AgBiPI [R3m] was studied in PBE+D3(BJ) (remark: doubtful), where its G_Hill equals 10.79 GPa, its Young's modulus (Voigt–Reuss–Hill average) equals 30.27 GPa, its C11 equals 78.86 GPa, its C12 equals 41.15 GPa, its C13 equals 42.43 GPa and its C33 equals 61.54 GPa. Ag2HgGeS4 [I-4] was studied in PET-MAD-S 1.6 (machine-learned potential), where its G_Hill equals 13.46 GPa, its Young's modulus (Voigt–Reuss–Hill average) equals 37.32 GPa, its C11 equals 66.27 GPa, its C12 equals 51.03 GPa, its C13 equals 48.71 GPa and its C33 equals 62.11 GPa. Within SevenNet-0 (machine-learned potential), VNbSi4 [C2/m] is found to have a G_Hill of 61.19 GPa, a Young's modulus (Voigt–Reuss–Hill average) of 164.5 GPa, a ν_VRH of 0.344, a longitudinal wave velocity of the polycrystalline aggregate of 7.108 km/s, a transverse elastic wave velocity in the polycrystal of 3.465 km/s and an elastic Debye temperature θ_D of 481.9 K. Cd4TeSe2S [P-42m] was studied in r²SCAN, where its G_Hill equals 14.92 GPa, its Young's modulus (Voigt–Reuss–Hill average) equals 40.74 GPa, its C11 equals 61.89 GPa, its C12 equals 44.67 GPa and its C13 equals 44.90 GPa. Within SevenNet-l3i5 (machine-learned potential), Ge3Si3N8 [C2] is found to have a G_Hill of 119.0 GPa and a Young's modulus (Voigt–Reuss–Hill average) of 300.6 GPa. Nb3GeO8 [P4/mmm] was studied in r²SCAN, where its G_Hill equals 74.95 GPa, its Young's modulus (Voigt–Reuss–Hill average) equals 197.4 GPa, its C11 equals 364.4 GPa, its C12 equals 236.9 GPa, its C13 equals 49.66 GPa and its C33 equals 289.0 GPa. villiaumite (sodium fluoride) was studied in LDA, where its G_Hill equals 37.08 GPa, its Young's modulus (Voigt–Reuss–Hill average) equals 92.63 GPa, its C11 equals 135.1 GPa, its C12 equals 24.76 GPa and its C44 equals 28.29 GPa. In the lab, it shows a shear modulus of 31 GPa (rocksalt), a Young's modulus of 79.01 GPa (single crystal), a C11 of 97.1 GPa (single crystal), a C12 of 24 GPa (NaCl type, single crystal, 298 K) and a C44 of 28 GPa (300 K). Within PET-OMAD-S+D3(BJ) (machine-learned potential), Al6P4SbAs [Cm] is found to have a G_Hill of 38.33 GPa, a Young's modulus (Voigt–Reuss–Hill average) of 98.89 GPa, a ν_VRH of 0.290, a Vickers hardness (empirical model) of 5.787 GPa, a longitudinal wave velocity of the polycrystalline aggregate of 6.458 km/s and a transverse elastic wave velocity in the polycrystal of 3.511 km/s. Within GGA-PBEsol, NaLiCl2 [P4/mmm] is found to have a G_Hill of 18.24 GPa, a Young's modulus (Voigt–Reuss–Hill average) of 45.42 GPa, a C11 of 53.02 GPa, a C12 of 21.53 GPa and a C13 of 14.58 GPa. NiSi2 [Fm-3m] was studied in PET-OMat-S (machine-learned potential), where its G_Hill equals 39.22 GPa, its Young's modulus (Voigt–Reuss–Hill average) equals 107.7 GPa, its C11 equals 178.3 GPa, its C12 equals 122.8 GPa, its C44 equals 49.44 GPa and its ν_VRH equals 0.373. InAlO3 [R3c] was studied in SevenNet-0 (machine-learned potential), where its G_Hill equals 81.37 GPa, its Young's modulus (Voigt–Reuss–Hill average) equals 209.0 GPa, its C11 equals 325.5 GPa, its C12 equals 140.5 GPa, its C13 equals 86.83 GPa and its C33 equals 218.6 GPa. HgCdSTe [R3m] was studied in MACE-MPA-0 (machine-learned potential), where its G_Hill equals 13.29 GPa, its Young's modulus (Voigt–Reuss–Hill average) equals 35.80 GPa, its C11 equals 59.40 GPa, its C12 equals 28.57 GPa, its C13 equals 26.52 GPa and its C33 equals 69.03 GPa. Within PET-OMat-S (machine-learned potential), B3 magnesium sulphide is found to have a G_Hill of 19.60 GPa, a Young's modulus (Voigt–Reuss–Hill average) of 52.58 GPa, a C11 of 70.27 GPa, a C12 of 47.79 GPa, a C44 of 28.43 GPa and a ν_VRH of 0.342. Within PET-OMat-S (machine-learned potential), antiperovskite Sc3SnC is found to have a G_Hill of 79.54 GPa, a Young's modulus (Voigt–Reuss–Hill average) of 189.3 GPa, a C11 of 220.0 GPa, a C12 of 42.64 GPa, a C44 of 73.96 GPa and a ν_VRH of 0.190. Within PET-OMat-S (machine-learned potential), Mn7Co [Pmmm] is found to have a G_Hill of 79.51 GPa and a Young's modulus (Voigt–Reuss–Hill average) of 185.6 GPa. Ti2MoRu [P4/mmm] was studied in MACE-MPA-0 (machine-learned potential), where its G_Hill equals 56.68 GPa, its Young's modulus (Voigt–Reuss–Hill average) equals 153.0 GPa, its C11 equals 310.7 GPa, its C12 equals 115.8 GPa, its C13 equals 96.17 GPa and its C33 equals 292.2 GPa. Al3PAs2 [P3m1] (on the lattice of Ga3PAs2) was studied in PET-OMat-S (machine-learned potential), where its G_Hill equals 41.65 GPa, its Young's modulus (Voigt–Reuss–Hill average) equals 104.1 GPa, its C11 equals 132.0 GPa, its C12 equals 41.77 GPa, its C13 equals 33.49 GPa and its C33 equals 141.6 GPa. Li2MnV3O8 [R3m] was studied in SevenNet-0 (machine-learned potential), where its G_Hill equals 24.65 GPa, its Young's modulus (Voigt–Reuss–Hill average) equals 68.59 GPa, its C11 equals 172.9 GPa, its C12 equals 110.5 GPa, its C13 equals 68.16 GPa and its C33 equals 133.6 GPa. Within GGA-PBE, wurtzite cadmium selenide [P63mc] is found to have a G_Hill of 14.62 GPa, a Young's modulus (Voigt–Reuss–Hill average) of 39.58 GPa, a C11 of 65.86 GPa, a C12 of 37.86 GPa and a C13 of 31.25 GPa. Measurements on CdSe (P63mc) find a shear modulus of 15.29 GPa (polycrystal, 295 K, from pulse-echo speeds of sound), a Young's modulus of 42.17 GPa (polycrystal, 295 K, from pulse-echo speeds of sound), a C11 of 74.1 GPa (hexagonal, single crystal, constant electric field), a C12 of 46.1 GPa (wurtzite) and a C13 of 39.3 GPa (at room temperature, on a single crystal). perovskite RbMnF3 [Pm-3m] was studied in SevenNet-0 (machine-learned potential), where its G_Hill equals 26.21 GPa, its Young's modulus (Voigt–Reuss–Hill average) equals 67.22 GPa, its ν_VRH equals 0.282, its longitudinal wave velocity of the polycrystalline aggregate equals 4.608 km/s, its transverse elastic wave velocity in the polycrystal equals 2.537 km/s and its elastic Debye temperature θ_D equals 333.4 K. As measured, RbMnF3 (Pm-3m) has a shear modulus of 34 GPa (cubic perovskite), a Poisson's ratio of 0.284 (perovskite, 300 K, Hill average of measured single-crystal constants, ultrasonic pulse), a longitudinal speed of sound of 5.109 km/s (cubic perovskite, 295 K, Hill average of single-crystal elastic constants, ultrasonic pulse), a transverse speed of sound of 2.81 km/s (perovskite structure, polycrystal) and a Debye temperature of 376.7 K (cubic perovskite, 300 K, from elastic constants, from Hill-average sound velocities, ultrasonic pulse). Ag2O [P-3m1] (on the lattice of Ag2F) was studied in PET-OMat-S (machine-learned potential), where its G_Hill equals 21.63 GPa, its Young's modulus (Voigt–Reuss–Hill average) equals 57.08 GPa, its C11 equals 100.1 GPa, its C12 equals 45.64 GPa, its C13 equals 27.04 GPa and its C33 equals 81.23 GPa. zinc-blende SiGe [F-43m] was studied in GFN1-xTB (tight binding), where its G_Hill equals 38.97 GPa, its Young's modulus (Voigt–Reuss–Hill average) equals 99.92 GPa, its C11 equals 114.3 GPa, its C12 equals 57.40 GPa, its C44 equals 48.13 GPa and its ν_VRH equals 0.282. hexagonal Li3Sb [P63/mmc] was studied in WC, where its G_Hill equals 25.84 GPa, its Young's modulus (Voigt–Reuss–Hill average) equals 60.05 GPa, its C11 equals 77.96 GPa, its C12 equals 15.72 GPa and its C13 equals 1.29 GPa. Cs2TiF6 [P-3m1] was studied in PET-MAD-S 1.6 (machine-learned potential), where its G_Hill equals 12.89 GPa, its Young's modulus (Voigt–Reuss–Hill average) equals 33.46 GPa, its C11 equals 52.06 GPa, its C12 equals 23.40 GPa, its C13 equals 18.01 GPa and its C33 equals 33.35 GPa.